Calculated properties

| crystal | symmetry | case | functional | remark | result | expt. |
|---|---|---|---|---|---|---|
| NbCoAl2 | P4/mmm | spins ferromagnetic | r2SCAN | - | total magnetic moment per atom 0.46 μB per atom | - |
| GaSnTe2 | No. 123 | - | r2SCAN | doubtful | min. optical phonon freq. at Γ (imag. as negative) 39.66 cm-1 | - |
| tetragonal double perovskite Sr2GaSbO6 | - | - | BLYP | - | computed band-gap energy 1.59 eV | band gap 3.83 eV (B-site ordered tetragonal double perovskite, powder, 300 K, diffuse reflectance) |
| Bi2Te3 | - | 2D form | PBEsol | without LO-TO splitting | ω_max(Γ) 147 cm-1 | - |
| MoAsBr | R3m | - | LDA | - | formation energy from the elements -0.37 eV atom⁻¹ | - |
| ZnTlAlO4 | No. 160 | - | PBE | - | electron effective mass m* 0.20 m_0 | - |
| MgSnO2 | P4mm | - | vdW-DF2 | - | formation energy from the elements -2.10 eV atom⁻¹ | - |
| Ge2Sb2Te5 | No. 8 | - | rSCAN | doubtful: it includes the strain energy of another functional's geometry | formation energy from the elements -0.04 eV atom⁻¹ | Ge2Sb2Te5 (layered tetradymite-like, P-3m1): formation enthalpy -96.16 kJ/mol (298 K, silver-saturated, extrapolated from 455-505 K, EMF of galvanic cells) |
| ScInN2 | No. 12 | +0.5% biaxial strain in the (001) plane | PBEsol | - | lattice constant a 10.76 Å; lattice constant b 3.252 Å; cell parameter along the c axis 5.555 Å; crystal density 6.506 g/cm3; mean NN distance 2.258 Å; shortest Sc–neighbor distance in the first coordination shell 2.238 Å | - |
| ZrTaV2Si4 | No. 47 | - | PBEsol | - | volume per atom 14.6 Å^3/atom | - |
| BaFe2P2I2 | No. 71 | - | LDA | - | largest single-site spin moment (m_max) 1.152 μB | - |
| GaSb-I | - | - | r2SCAN | doubtful: it includes the strain energy of another functional's geometry | energy relative to wurtzite -12.36 meV per atom | - |